At the PET-OMat-S (machine-learned potential) level, Zn2Ga2Sn [P-3m1] (remark: without LO-TO splitting) shows an ω_max(Γ) of 146 1/cm.
According to LDA, Sb3AlNAs3 [Cm] (under biaxial strain of -3% in the (001) plane) has a volume of 22.9 Å^3/atom.
According to PBEsol, B2PSb [P-4m2] (under +2.25% shear between [110] and [001]) has a calculated band gap of 0.48 eV.
At the HSE06 level, lead hafnium oxide [Ima2] shows a volume of 15.2 Å^3/atom. As measured, PbHfO3 (Pbam) has a volume of 14.10 Å³/atom (100 K, diffraction).
According to PBEsol+DMFT, NiPtBr6 [R-3] (remark: not the ground state) has a largest screened d-shell local moment in the paramagnetic phase of 1.834 Bohr magnetons and a maximum short-time (τ = 0) d-shell moment of 1.890 Bohr magnetons.
At the r2SCAN level, SrPtSb-type BaPtAs shows a lowest q = 0 optical phonon frequency ν_opt (minus sign if imaginary) of 69.93 1/cm.
According to HSE06, Ti3Nb2Zn [Cmmm] (remark: doubtful: it includes the strain energy of another functional's geometry) has an E_f of 0.03 eV per atom.
At the PET-OMAD-S+D3(BJ) (machine-learned potential) level, Ga5BSb6 [Pmm2] shows an average κL at 300 K of 14.57 W/mK and a κl,avg (300 K, no isotope scattering) of 14.82 W/mK.
According to PBEsol, NbAl2Mn3 [P4/mmm] (cell parameters taken from HfAl2Mn3) (remark: doubtful: it relaxed to a cell whose proportions differ from the given one's by over 8%) has a magnetization M of 0.64 Bohr magnetons per atom.
At the PBEsol level, MgZnCd2Te4 [Cm] shows a lowest q = 0 optical phonon frequency ν_opt (minus sign if imaginary) of 29.98 1/cm.
According to r²SCAN+rVV10, TiMo2Ga9 [Fmmm] has a volume of 14.9 Å^3/atom.
According to AM05, TiV2Ru [F-43m] (under 9 GPa pressure) has a lowest q = 0 optical phonon frequency ν_opt (minus sign if imaginary) of 240.4 1/cm.
At the optB88-vdW level, LiCuSc2S4 [I-42m] shows a lowest q = 0 optical phonon frequency ν_opt (minus sign if imaginary) of 70.10 1/cm.
At the r2SCAN level, GaAl4P2As3 [I-4m2] shows a lowest q = 0 optical phonon frequency ν_opt (minus sign if imaginary) of 78.53 1/cm.
According to TM, rocksalt zirconium(III) nitride (under biaxial strain of +1.5% in the (111) plane) has a product of resistivity and electron mean free path in the ab plane of 6.801 10⁻¹⁶ Ω m², a (ρλ)_c of 6.866 10⁻¹⁶ Ω m², an energy relative to the unstrained structure of 6.551 meV atom⁻¹ and a ⟨σ∥⟩ (tension positive) of 6.058 GPa.
According to OFR2, SrPtSi3 [I4mm] has an E_f of -0.68 eV per atom.